First-principles data

cubic CoSe2; PBE+D3; V/N: 16.0 Å^3/atom; vs observed: volume = 16.76 Å³/atom (diffraction)
Hf2InC MAX phase (P63/mmc); MS2; V/N: 17.2 Å^3/atom
monoclinic SrSeO4 (P21/c); revPBE; V/N: 16.0 Å^3/atom; vs observed: volume = 14.52 Å³/atom (diffraction)
Hf2Au (I4/mmm); r2SCAN-L; V/N: 20.5 Å^3/atom; vs observed: volume = 20.19 Å³/atom (diffraction)
tetragonal Hf3Ge2 (P4/mbm); PET-OMat (a learned potential that was trained on PBE), at its own relaxed structure and not DFT's; V/N: 19.0 Å^3/atom
galenobismutite (PbBi2S4); RPBE (remark: it relaxed far from the starting structure); V/N: 28.9 Å^3/atom; vs observed: volume = 24.86 Å³/atom (diffraction)
rhombohedral KAl3(SO4)2(OH)6 (R-3m); r2SCAN+rVV10; V/N: 9.2 Å^3/atom; vs observed: volume = 9.42 Å³/atom (diffraction)
cubic Li2S; BEEF-vdW; V/N: 15.5 Å^3/atom; vs observed: volume = 15.62 Å³/atom (diffraction)
tetragonal NaAlGe (P4/nmm); RPBE; V/N: 22.5 Å^3/atom; vs observed: volume = 21.46 Å³/atom (diffraction)
CeB6 (Pm-3m); HSE06+D3; V/N: 9.8 Å^3/atom; vs observed: volume = 10.12 Å³/atom (165 K, diffraction)
Ba2BiInSe5 (Cmc21); r²SCAN; V/N: 31.1 Å^3/atom; vs observed: volume = 30.29 Å³/atom (293 K, diffraction)
dolomite CaMg(CO3)2; r²SCAN; V/N: 10.6 Å^3/atom; vs observed: volume = 10.67 Å³/atom (297 K, diffraction)
L12 ErPt3; MS2; V/N: 16.3 Å^3/atom; vs observed: volume = 16.63 Å³/atom (diffraction)
tetragonal Pb2MnO4 (P-421c); vdW-DF-cx; V/N: 14.9 Å^3/atom; vs observed: volume = 14.98 Å³/atom (diffraction)
orthorhombic Cs2AgVS4 (Fddd); r2SCAN+D3; V/N: 30.5 Å^3/atom; vs observed: volume = 30.87 Å³/atom (diffraction)
spinel FeCr2S4 (Fd-3m); revPBE+D3 (remark: D3 may have made this false); V/N: 17.3 Å^3/atom; vs observed: volume = 17.85 Å³/atom (diffraction)